First-principles data

We ran r2SCAN on Li4Zn2(CN2)2C (I-4m2) and found that its V/N is 11.8 Å³/atom. When tetragonal CoSe (P4/nmm) is calculated with PBE, the V/N is 19.1 Å³/atom. When CoSe (P63/mmc) is measured, the volume is 15.12 Å³/atom (diffraction). When the Ca-Zn-Ga compound Ca2ZnGa3 (P6/mmm) is calculated with r2SCAN, the V/N is 21.4 Å³/atom. When the Mg-Hf-Ir compound MgHfIr2 (Fm-3m) is calculated with r2SCAN, the V/N is 16.0 Å³/atom. When Hf4CuSi4 (hafnium copper silicide) (C2/m) is calculated with r2SCAN, the V/N is 16.3 Å³/atom. Measurements on it find a volume of 16.43 Å³/atom (296 K, diffraction). When Ba3YSb2O9 (Immm) is calculated with r2SCAN, the V/N is 15.1 Å³/atom. We ran r2SCAN+rVV10 on Mg2AlC (P-3m1) and found that its V/N is 16.2 Å³/atom. When PdCuH2 (P-4m2) is calculated with r2SCAN, the V/N is 8.6 Å³/atom. We ran r2SCAN on RbKGe2I6 (P21) and found that its V/N is 40.0 Å³/atom. When PtCu (P63/mmc) is calculated with r2SCAN, the V/N is 13.6 Å³/atom. When SbOF (Pnma) is calculated with r2SCAN, the V/N is 19.1 Å³/atom. As measured, SbOF (Pnma) has a volume of 16.62 Å³/atom (diffraction). We ran r2SCAN+rVV10 on LiAu2P (lithium gold phosphide) (I41/amd) and found that its V/N is 19.7 Å³/atom. We ran rev-vdW-DF2 on WSeS (P-6m2) and found that its V/N is 19.3 Å³/atom. We ran r2SCAN on the Ca-Mg-In compound CaMgIn6 (P4/mmm) and found that its V/N is 25.0 Å³/atom. We ran HSE06 on Cs2BrCl5 (R-3m) and found that its V/N is 34.8 Å³/atom. We ran r2SCAN on AgBr (silver bromide) (P63/mmc) and found that its V/N is 24.3 Å³/atom. In the lab, AgBr (Fm-3m) shows a volume of 24.07 Å³/atom (diffraction). We ran HSE06+D3 on Ga3SbSe2Br2 (Imm2) and found that its V/N is 27.9 Å³/atom. We ran r2SCAN on YbAlSi (ytterbium aluminum silicide) (I41md) and found that its V/N is 20.6 Å³/atom. We ran r2SCAN on Rb4WRe2O12 (rubidium tungsten rhenium oxide) (P-3) and found that its V/N is 19.6 Å³/atom. When CaMgCu2As2 (calcium magnesium copper arsenide) (Pnnm) is calculated with r2SCAN, the V/N is 18.4 Å³/atom. We ran PBE on Rh3PtGaSi3 (R3) and found that its V/N is 13.8 Å³/atom. We ran r2SCAN+rVV10 on AgCuThTe3 (silver copper thorium telluride) (Cmcm) and found that its V/N is 26.4 Å³/atom. When Li6MgO (R-3m) is calculated with r2SCAN+rVV10, the V/N is 16.2 Å³/atom. We ran r2SCAN on SrCuZnH (strontium copper zinc hydride) (P4/nmm) and found that its V/N is 18.8 Å³/atom. We ran r2SCAN on Rb3(CN)2Br (P-3m1) and found that its V/N is 30.5 Å³/atom. When Mo2MnB4 (molybdenum manganese boride) (Immm) is calculated with r2SCAN, the V/N is 9.4 Å³/atom. When Tm2AlGe3 (thulium aluminum germanide) (Pnma) is calculated with r2SCAN, the V/N is 20.2 Å³/atom. We ran r2SCAN on Th3P4-type Th3Sb4 and found that its V/N is 30.3 Å³/atom. Measurements on Th3Sb4 (I-43d) find a volume of 29.51 Å³/atom (diffraction). When NaSrP (sodium strontium phosphide) (P-62m) is calculated with r2SCAN+rVV10, the V/N is 25.1 Å³/atom. We ran r2SCAN+D4 on CuHgAlBr6 (copper mercury aluminum bromide) (P1) and found that its V/N is 30.2 Å³/atom. We ran optB88-vdW on CaBiI (calcium bismuth iodide) (P21/m) and found that its V/N is 32.8 Å³/atom. We ran r2SCAN on Eu2OsRh4B4 (europium osmium rhodium boride) (Fmmm) and found that its V/N is 13.9 Å³/atom.